We ran GW (G0W0 from PBE) on GaP (R-3m) (+1% biaxial strain in the (11-20) plane) and found that its calculated band gap is 1.16 eV. In experiments on unstrained GaP (phase not stated), the band gap is 2.26 eV (near room temperature).

When NbW5 (Cmmm) is calculated with LDA, the electronic density of states near the Fermi level (within about 0.2 eV) is 0.396 states/eV per atom.

When CdSn3O4 (P4mm) is calculated with rev-vdW-DF2 (remark: doubtful), the orientationally averaged effective hole mass (harmonic average) is 0.944 m₀.

When monoclinic Na2CO3 (+3% biaxial strain in the (001) plane) is calculated with PET-OMAD-S (machine-learned potential), the elastic strain energy is 6.926 meV per atom and the ⟨σ∥⟩ (tension positive) is 3.095 GPa.

We ran r2SCAN on MoNbN2 (I41/amd) and found that its electronic density of states near the Fermi level (within about 0.2 eV) is 0.566 states/eV per atom.

When α-NaS (-2% biaxial strain in the (0001) plane) is calculated with LDA, the electron effective mass m* is 0.37 m₀.

When rhombohedral Bi is calculated with MS2, the mean atomic volume is 34.0 Å^3/atom. Measurements on Bi (R-3m) find a volume of 35.38 Å³/atom (diffraction).

We ran RPBE on a 2D slab of Sn3SSe5 (remark: doubtful) and found that its electron affinity χ is 5.00 eV.

We ran SevenNet-l3i5 (machine-learned potential) on NaAlPb (P4/nmm) (remark: without LO-TO splitting) and found that its highest phonon wavenumber at q = 0 (without LO–TO splitting) is 184 1/cm.

When PbZnSe2 (R-3m) is calculated with SevenNet-0 (machine-learned potential), the lowest ω_opt(Γ) (< 0 if imaginary) is -61.29 1/cm.

When ordered W0.5Mo0.5 (R-3m) (at 3 GPa) is calculated with LDA (remark: doubtful: the k-mesh, or the interpolation on it, may be too coarse), the electronic density of states near the Fermi level (within about 0.2 eV) is 0.782 states/eV per atom and the ⟨vF⟩ is 6.852 10⁵ m/s.

We ran revPBE on TiPtPd2Si4 (Pm) (at 10 GPa) and found that its electronic density of states near the Fermi level (within about 0.2 eV) is 0.438 states/eV per atom.